- tetragonal SnMgLi₂Se₄ (I-4): DD-r2SCANH calculated minimum direct energy gap 3.492 eV; vs experimental value: SnMgLi2Se4 (orthorhombic diamond-like, Pmn21): band gap = 2.62 eV (powder, 300 K, UV-vis-NIR diffuse reflectance)